Simulation summary

crystal & space group & case & method & remark & result & experimental value \\
\hline
orthorhombic Sb$_2$Se$_3$ & Pnma, no. 62 & [001], [010] shear strain component = +4.5% & rev-vdW-DF2 & - & hole effective mass m$_h$* harmonically averaged over directions 0.460 m_0; E(ε) − E(0) 3.999 meV per atom; shearing stress 1.024 GPa & - \\
C$_7$H$_6$N$_2$ & P2$_1$, no. 4 & under 2 GPa pressure & rVV10 & - & hole effective mass m$_h$* harmonically averaged over directions 4.479 m_0 & - \\
In$_4$Hf$_2$SnO$_{12}$ & P1, no. 1 & - & r2SCAN meta-GGA & doubtful & hole effective mass m$_h$* harmonically averaged over directions 2.727 m_0 & - \\
CsAlSe2 & C2/c & - & r2SCAN meta-GGA & - & hole effective mass m$_h$* harmonically averaged over directions 1.512 m_0; G$_{Hill}$ 7.38 GPa; isotropic Young's modulus in the Voigt–Reuss–Hill (VRH) scheme 19.00 GPa; Poisson's ratio (Voigt–Reuss–Hill average) 0.287; longitudinal sound velocity v$_l$ (polycrystalline) 2.555 km s⁻¹ & - \\
Cs$_2$PbHgCl$_6$ & Fm$\bar{3}$m, no. 225 & - & MS2 & - & hole effective mass m$_h$* harmonically averaged over directions 0.485 m_0 & - \\
Mg$_5$BeNiO$_8$ & Immm, no. 71 & - & TASK & doubtful & hole effective mass m$_h$* harmonically averaged over directions 3.086 m_0 & - \\
La$_2$ScInO$_6$ & P2$_1$/c, no. 14 & under 6 GPa pressure & r2SCAN meta-GGA & doubtful & hole effective mass m$_h$* harmonically averaged over directions 1.280 m_0 & - \\
ordered MgSe$_{0.125}$Te$_{0.875}$ & Pmm2, no. 25 & - & r2SCAN meta-GGA & - & hole effective mass m$_h$* harmonically averaged over directions 0.483 m_0 & - \\
Cs$_3$ScF$_6$ & Fm$\bar{3}$m, no. 225 & - & mTASK & doubtful & hole effective mass m$_h$* harmonically averaged over directions 1.576 m_0 & - \\
PtN$_2$O$_2$ & R$\bar{3}$m, no. 166 & - & rev-vdW-DF2 & - & hole effective mass m$_h$* harmonically averaged over directions 3.661 m_0; G$_{Hill}$ 20.93 GPa; isotropic Young's modulus in the Voigt–Reuss–Hill (VRH) scheme 53.92 GPa; elastic stiffness constant C$_{11}$ 194.3 GPa; elastic stiffness constant C$_{12}$ 51.70 GPa & - \\
Ba2MgBi2 & Cmc21 & - & r2SCAN meta-GGA & - & hole effective mass m$_h$* harmonically averaged over directions 0.256 m_0 & - \\
RaMgBiH & P3m1, no. 156 & - & r2SCAN meta-GGA & - & hole effective mass m$_h$* harmonically averaged over directions 0.347 m_0; G$_{Hill}$ 22.63 GPa; isotropic Young's modulus in the Voigt–Reuss–Hill (VRH) scheme 55.15 GPa; elastic stiffness constant C$_{11}$ 75.66 GPa; elastic stiffness constant C$_{12}$ 23.96 GPa & - \\
CsGaSe$_2$ & C2/c, no. 15 & - & DFT-LDA & - & hole effective mass m$_h$* harmonically averaged over directions 1.442 m_0 & - \\
PBr$_2$ & P$\bar{1}$, no. 2 & - & GLLB-SC & - & hole effective mass m$_h$* harmonically averaged over directions 1.571 m_0 & - \\
ordered Al$_{0.5}$Ga$_{1.5}$O$_3$ & R3, no. 146 & ε$_{biax}$ = +1% in the (0001) plane & r2SCAN meta-GGA & - & hole effective mass m$_h$* harmonically averaged over directions 1.552 m_0; E(ε) − E(0) 2.903 meV per atom; average in-plane stress (tensile positive) 5.119 GPa & - \\
SnCdSeTe & P6$_3$mc, no. 186 & - & GLLB-SC & - & hole effective mass m$_h$* harmonically averaged over directions 0.312 m_0 & - \\
6H-Ba$_4$Ta$_2$O$_9$ & P6$_3$/m, no. 176 & - & DFT-LDA & doubtful & hole effective mass m$_h$* harmonically averaged over directions 7.321 m_0 & - \\
CClN & P4/nmm, no. 129 & - & r2SCAN+rVV10 & doubtful & hole effective mass m$_h$* harmonically averaged over directions 4.119 m_0 & - \\
Al$_4$B$_3$Sb$_7$ & Imm2, no. 44 & - & WC & - & hole effective mass m$_h$* harmonically averaged over directions 0.141 m_0 & - \\
C$_{10}$H$_{14}$N$_4$O$_3$ & P$\bar{1}$, no. 2 & - & HSE06+D3(BJ) & doubtful & hole effective mass m$_h$* harmonically averaged over directions 6.312 m_0 & - \\
β-O & R$\bar{3}$m, no. 166 & - & rVV10 & doubtful & hole effective mass m$_h$* harmonically averaged over directions 3.806 m_0 & - \\
GeH3BCl5PPb & P21/m & at 1 GPa & HSE06+D3(BJ) & doubtful & hole effective mass m$_h$* harmonically averaged over directions 2.670 m_0 & - \\
anti-Ruddlesden–Popper Ca$_4$Bi$_2$O & - & [001], [100] shear strain component = +3.6% & r2SCAN meta-GGA & - & hole effective mass m$_h$* harmonically averaged over directions 0.237 m_0; E(ε) − E(0) 3.054 meV per atom; shearing stress 1.015 GPa & - \\
C10H10Br4N2Pt & C2/m & - & r2SCAN+D3(BJ) & doubtful & hole effective mass m$_h$* harmonically averaged over directions 3.137 m_0 & - \\
ordered PbCd$_3$Se$_{3.5}$S$_{0.5}$ & Cm, no. 8 & with the lattice vectors of Pb$_2$Sn$_6$Se$_7$S & r2SCAN meta-GGA & doubtful & hole effective mass m$_h$* harmonically averaged over directions 0.561 m_0 & - \\
Ca$_2$Y$_3$ScO$_8$ & Cm, no. 8 & - & DFT (PBEsol) & doubtful & hole effective mass m$_h$* harmonically averaged over directions 1.330 m_0 & - \\
CH7N7O4 & Pc & +2.4% biaxial strain in the (001) plane & r2SCAN+D4 & doubtful & hole effective mass m$_h$* harmonically averaged over directions 4.912 m_0 & - \\
Ga5Al3TeSe7 & P3m1 & - & rev-vdW-DF2 & - & hole effective mass m$_h$* harmonically averaged over directions 0.268 m_0 & - \\
PF$_3$ & Ama2, no. 40 & under 8 GPa pressure & r2SCAN+D3(BJ) & doubtful & hole effective mass m$_h$* harmonically averaged over directions 5.286 m_0 & - \\
CaAgAsS$_4$ & C2, no. 5 & - & DFT (PBEsol) & - & hole effective mass m$_h$* harmonically averaged over directions 1.809 m_0 & - \\
ZrS3 & P21/m & -2.25% uniaxial strain along [001] & rev-vdW-DF2 & - & hole effective mass m$_h$* harmonically averaged over directions 0.691 m_0; E(ε) − E(0) 1.825 meV per atom; applied uniaxial stress (σ > 0 for tension) -1.182 GPa & unstrained ZrS3 (P21/m): hole mass = 0.49 m_e (along a, nano-ARPES) \\
ordered Cs$_{0.5}$K$_{0.25}$Rb$_{0.25}$Mg$_{0.5}$Cd$_{0.5}$Sb & Fmm2, no. 42 & - & DFT (PBEsol) & doubtful: the gap is so narrow that the bands may be inverted & hole effective mass m$_h$* harmonically averaged over directions 0.368 m_0 & - \\